First-principles data

When monoclinic Ga3AsP2O12 (space group C2) ((001) plane strained biaxially by +0.8%) is calculated with DFT-r2SCAN, the strain energy per atom is 0.088 meV atom⁻¹ and the mean in-plane stress (negative in compression) is 0.527 GPa.

When Sr2HfSnO6 (space group P4/mmm) (at 9 GPa) is calculated with PET-MAD-S 1.6 (machine-learned potential), the V/N is 13 Å3/atom.

When SnSi7Ge8 (space group Cm) (+2.4% biaxial strain in the (100) plane) is calculated with DFT-PBE, the longest center-to-vertex distance in the Ge coordination polyhedron is 2.684 Å and the out-of-plane strain normal to (100) is -0.833 %.

When an atomically thin sheet of Nb4SiTe4 is calculated with DFT-PBEsol, the lattice constant a is 4.815 Å, the lattice constant b is 10.38 Å, the mean nearest-neighbor separation is 2.677 Å and the out-of-plane distance between the outermost atoms is 7.505 Å.

When zinc-blende InP (space group F-43m) is calculated with PBE+D3 (remark: doubtful), the relative permittivity ε_r (electronic contribution, averaged over directions) is 12.16 and the n_avg (long-wavelength limit, mean over directions) is 3.488. As measured, it has an electronic permittivity of 9.61 and a refractive index of 3.37.

When 1T-MnTe2 is calculated with DFT-r2SCAN, the density of states within about 0.2 eV of the Fermi energy is 0.382 states/eV per atom, the average Fermi velocity is 6.463 10⁵ m/s, the DOS spin polarization near E_F is 66.11 % and the largest on-site spin moment is 3.470 Bohr magnetons. Experimentally, MnTe2 (Pa-3) has an ordered moment of 4.28 μB (for Mn, at 4 K).

When half-Heusler LuNiSb is calculated with DFT-PBE (remark: without LO-TO splitting), the ω_max(Γ) is 183 cm^-1.

We ran MS2 on orthorhombic Ca2SeSO6 (space group Pmn2_1) ((001) plane strained biaxially by +1.2%) and found that its computed E_gap is 4.7 eV.

When Mg4TiSiO8 (space group F-43m) is calculated with MACE-MPA-0 (machine-learned potential), the V/N is 10 Å3/atom.

We ran DFT-PBE on orthorhombic CoNi3B2 (space group Fmm2) (-3% uniaxial deformation along [001]) and found that its longest center-to-vertex distance in the Co coordination polyhedron is 2.720 Å and its mean lateral strain ε_lat is 0.931 %.

When defect chalcopyrite CdIn2Se4 (space group I-4) (+3.6% biaxial strain in the (100) plane, other dimensions held) is calculated with DFT-PBE, the mean nearest-neighbor separation is 2.669 Å, the shortest In nearest-neighbour distance is 2.659 Å and the longest center-to-vertex distance in the In coordination polyhedron is 2.662 Å.

When B2NAs (space group C2/m) (-2% biaxial strain in the (001) plane) is calculated with vdW-DF-C09 (remark: doubtful), the density of states within about 0.2 eV of the Fermi energy is 0.118 states/eV per atom.

We ran DFT-r2SCAN on SnGe2Te3 (space group P4/mmm) (at 4 GPa) and found that its V/N is 27 Å3/atom.

When monoclinic ordered Ge0.25Si0.75O2 (space group C2/m) (+1.5% biaxial strain parallel to (100), zero out-of-plane strain) is calculated with rigid-ion Morse (force field), the strain energy per atom is 8.802 meV atom⁻¹ and the mean in-plane stress (negative in compression) is 10.57 GPa.

When a sheet of Cd2PCl (+2.4% uniaxial strain in its plane, at right angles to a shortest lattice vector) is calculated with DFT-PBE (remark: doubtful), the work function is 4.6 eV.

When rhombohedral BiSb (space group R3m) is calculated with DFT (LDA), the V/N is 31 Å3/atom.

When orthorhombic PbSnO3 (space group Amm2) is calculated with GW (G0W0 from PBE), the computed E_gap is 1.9 eV. As measured, PbSnO3 (Fd-3m) has a band gap of 2.8 eV (powder, UV-vis diffuse reflectance).

We ran GLLB-SC on tetragonal BaSrTi2O6 (space group P4/mmm) (-1.5% biaxial strain parallel to (110), zero out-of-plane strain) and found that its hole effective mass (harmonic mean over directions) is 1.356 m_e.

We ran DFT-r2SCAN on bromellite (BeO) ((0001) plane strained biaxially by -0.5%) and found that its V/N is 7 Å3/atom. As measured, unstrained BeO (P63mc) has a volume of 6.90 Å³/atom (diffraction).

When delta-HfN is calculated with PET-OMAD-S (machine-learned potential), the longitudinal wave velocity of the polycrystalline aggregate is 5.830 km s⁻¹, the speed of sound (shear waves, polycrystal) is 3.379 km s⁻¹ and the Debye temperature (elastic) is 496.5 K. In experiments on HfN (Fm-3m), the Debye temperature is 421 K (B1, calorimetric, computed per mole of metal atoms, not per mole of all atoms, low-temperature specific heat).

When orthorhombic BaSrF2Cl2 (space group Imma) is calculated with HSE06@PBE, the computed E_gap is 7.1 eV.

We ran DFT (LDA) on 2H-MoTe2 (space group P6_3/mmc) ((0001) plane strained biaxially by +3%) and found that its strain energy per atom is 21.77 meV atom⁻¹ and its mean in-plane stress (negative in compression) is 4.502 GPa.

When GeSi5N8 (space group Pm) (+6.75% shear strain between [010] and [001]) is calculated with DFT-PBEsol, the mean nearest-neighbor separation is 1.742 Å, the shortest N nearest-neighbour distance is 1.720 Å and the longest center-to-vertex distance in the N coordination polyhedron is 1.832 Å.

We ran DFT-PBEsol on monoclinic ordered PdGe0.5Si0.5 (space group P2_1/m) ((001) plane strained biaxially by +1.2%) and found that its longest center-to-vertex distance in the Pd coordination polyhedron is 3.016 Å and its out-of-plane strain normal to (001) is -1.238 %.

We ran PET-OMat-S (machine-learned potential) on orthorhombic CuCoPtNi (space group Pmmm) ((100) plane strained biaxially by +0.75%) and found that its strain energy per atom is 0.874 meV atom⁻¹ and its mean in-plane stress (negative in compression) is 1.483 GPa.

When rhombohedral ScInO3 (space group R-3c) is calculated with DFT-PBE (remark: without LO-TO splitting), the ω_max(Γ) is 616 cm^-1.

We ran PBE+D3(BJ) on monoclinic AsAl2BN4 (space group Cm) and found that its average nearest-neighbor distance at the 4-coordinate As site is 2.160 Å.

We ran DFT-PBE on rhombohedral WTi4C5 (space group R-3m) (+3.6% uniaxial deformation along [0001]) and found that its V/N is 10 Å3/atom.

When cubic K2AgAlCl6 (space group Fm-3m) ((001) plane strained biaxially by +1.6%) is calculated with PET-MAD-S 1.6+D3(BJ) (machine-learned potential), the strain energy per atom is 2.445 meV atom⁻¹ and the mean in-plane stress (negative in compression) is 0.938 GPa.

We ran MACE-MPA-0 (machine-learned potential) on tetragonal TiNiSi4 (space group P4/mmm) and found that its E_f is -0.3 eV atom⁻¹.

When HfTiO4 (space group C2/m) (+2% biaxial strain in the (010) plane) is calculated with DFT-HSE06, the computed E_gap is 4.2 eV. Experimentally, HfTiO4 (orthorhombic, Pbcn) has an optical gap of 3.42 eV (film, as deposited, indirect allowed transition, XPS Hf:Ti 0.48:0.52, optical absorption).

When hexagonal BaFeO3 (space group P6_3/mmc) is calculated with WC, the magnetization M is 0.4 μB per atom. Measurements on BaFeO3 (cubic perovskite, Pm-3m) find a saturation moment per atom of 0.7 μB (powder, in a saturating field, magnetisation).